HSE06 gives FrK2Ag3Sb2 in R-3m (on the lattice of FrRb2Ag3Sb2) a calculated band gap of 1.72 eV.
HSE06+D3 gives monoclinic Zr3HfSe12 in #8 (-3% [010] uniaxial strain) a calculated band gap of 0.86 eV.
PBEsol predicts that trigonal HfLi2F6 in #162 has a calculated band gap of 7.58 eV.
In the lab, InCuS2 (chalcopyrite, I-42d) shows a band gap of 1.55 eV (direct). HSE06 predicts that triclinic InCuS2 in #1 has a calculated band gap of 0.54 eV.
When Nb2BaO6 (C2221) is measured, the band gap is 3.84 eV (powder, diffuse reflectance). B3PW91 predicts that orthorhombic Nb2BaO6 in #60 has a calculated band gap of 5.40 eV.
r2SCAN0 predicts that monoclinic V2Cu6S4TeSe3 in #8 (+1% (001) biaxial strain) has a calculated band gap of 2.44 eV.
rev-vdW-DF2 predicts that InGa7Te2Se6 in P3m1 (+0.8% biaxial strain in the (0001) plane) has a calculated band gap of 0.00 eV.
HSE06 gives Pb4CdS5 in I4/mmm a calculated band gap of 1.20 eV.
HSE06 gives Pt2Pd3Si4 in P3m1 (on the lattice of Pt2Ni3Si4) (remark: doubtful: it relaxed to a cell whose proportions differ from the given one's by over 8%) a calculated band gap of 0.00 eV.
GAM gives rhombohedral Rh3Pt2Co2 in #160 a calculated band gap of 0.00 eV.
r2SCANh gives C10H12N2O8S2 in P-1 (+1% biaxial strain in the (001) plane) a calculated band gap of 4.75 eV.
TM predicts that orthorhombic Ga3Ti5 in #65 has a calculated band gap of 0.00 eV.
vdW-DF-cx gives monoclinic InScY6N8 in #10 (-1% (100) biaxial strain) a calculated band gap of 0.40 eV.
LAK predicts that orthorhombic Al4NP2Sb in #38 (+1.5% shear, axes [010] and [001]) has a calculated band gap of 0.00 eV.
PBEsol predicts that cubic Sm3LaN4 in #221 (-2.4% [110] uniaxial strain) has a calculated band gap of 0.00 eV.
PBEsol+D3 predicts that C6H4N2O4 in P21/c (at 4.5 GPa) has a calculated band gap of 2.13 eV.